DFT results

[EAM (force field)] TiMo2Pt (P42/mmc): mean atomic volume = 16 Å³/atom
[DFT (LDA)] CN (#58): mean atomic volume = 6 Å³/atom
[DFT-r2SCAN] V₂CSn (#166): mean atomic volume = 14 Å³/atom
[PET-OMat-S (machine-learned potential)] Al3As2Sb (P3m1): mean atomic volume = 26 Å³/atom
[PET-OMat-S (machine-learned potential)] ZrTiGe (P4/nmm): mean atomic volume = 18 Å³/atom
[PET-OMat-S (machine-learned potential)] ScB₃N₄ (#115): mean atomic volume = 8 Å³/atom
[DFT-PBEsol] HfTiMnPd (#99): mean atomic volume = 15 Å³/atom
[DFT-r2SCAN] FeNi₃ (#123) (remark: not the ground state; doubtful): mean atomic volume = 11 Å³/atom; vs expt.: FeNi3 (Pm-3m): volume 11.14 Å³/atom (diffraction)
[DFT-r2SCAN] Sc₈Se₇S₅ (#5): mean atomic volume = 23 Å³/atom
[DFT-HSE06] hexagonal Ni₃Sn, [1-100] axis strained uniaxially by +1.2%: mean atomic volume = 13 Å³/atom; vs expt.: unstrained Ni3Sn (P63/mmc): volume 12.89 Å³/atom (diffraction)
[DFT-HSE06] K₂TlVSe₄ (#121), [001] axis strained uniaxially by -1%: mean atomic volume = 31 Å³/atom
[DFT-r2SCAN] LaZnAl (#44): mean atomic volume = 23 Å³/atom
[DFT (LDA)] B2 CoFe: mean atomic volume = 11 Å³/atom; vs expt.: volume 11.66 Å³/atom (diffraction)
[DFT-PBEsol] InAlSb2 (R3m), +1.5% biaxial strain in the (0001) plane: mean atomic volume = 32 Å³/atom
[DFT (LDA)] MoP₂ (#12), under 12 GPa pressure: mean atomic volume = 13 Å³/atom
[WC] LaYV₂O₈ (#119), under 12 GPa pressure: mean atomic volume = 13 Å³/atom
[PET-MAD-S 1.6 (machine-learned potential)] NaLiBF₅ (#15): mean atomic volume = 11 Å³/atom
[DFT-HSE06] Sr₂RuZnO₆ (#12): mean atomic volume = 12 Å³/atom
[r²SCAN+D4] Al₃P₂As (#119), +1% biaxial strain parallel to (001): mean atomic volume = 21 Å³/atom
[DFT-r2SCAN] LaNi₂As₂ (#69): mean atomic volume = 17 Å³/atom
[rVV10] Sb₄Se₄Br₃Cl (#8): mean atomic volume = 30 Å³/atom
[MS1] RbNaBe₂P₂ (#99): mean atomic volume = 20 Å³/atom
[DFT-PBEsol] Mg2PN3 (Cmc21): mean atomic volume = 11 Å³/atom; vs expt.: volume 10.87 Å³/atom (diffraction)
[PET-OMAD-S+D3(BJ) (machine-learned potential)] BaZnO2 (Cmcm): mean atomic volume = 15 Å³/atom; vs expt.: BaZnO2 (P3121): volume 16.84 Å³/atom (diffraction)
[rVV10] Zr2S2SeTe (P3m1): mean atomic volume = 26 Å³/atom
[rVV10] AlSiTe₃ (#12): mean atomic volume = 30 Å³/atom
[DFT-PBEsol] Ti₅Cu (#65): mean atomic volume = 16 Å³/atom
[SevenNet-l3i5+D3(BJ) (machine-learned potential)] InGaAlP₂As (#8): mean atomic volume = 23 Å³/atom
[TM] IrAl5 (I4/mcm): mean atomic volume = 16 Å³/atom
[MACE-MPA-0 (machine-learned potential)] Ti₂V₃Cr (#166) (remark: doubtful: it relaxed to a cell whose proportions differ from the given one's by over 8%): mean atomic volume = 15 Å³/atom
[optB88-vdW] AlInS₂ (#166): mean atomic volume = 21 Å³/atom
[DFT (LDA)] hcp In (P63/mmc): mean atomic volume = 25 Å³/atom; vs expt.: In (I4/mmm): volume 26.14 Å³/atom (diffraction)